First-principles data

Within r2SCAN, MgSn2O3 (space group R-3) is found to have a V/N of 19.9 Å^3/atom.
Within r²SCANh, low-pressure Mg3BN3 is found to have a V/N of 12.3 Å^3/atom. Experimentally, Mg3BN3 (P63/mmc) has a volume of 12.46 Å³/atom (diffraction).
Y4BiS2 (space group Cmcm) was studied in r2SCAN, where its V/N equals 25.2 Å^3/atom.
Sc10In3Sb3 (space group P-62m) was studied in r2SCAN, where its V/N equals 23.3 Å^3/atom.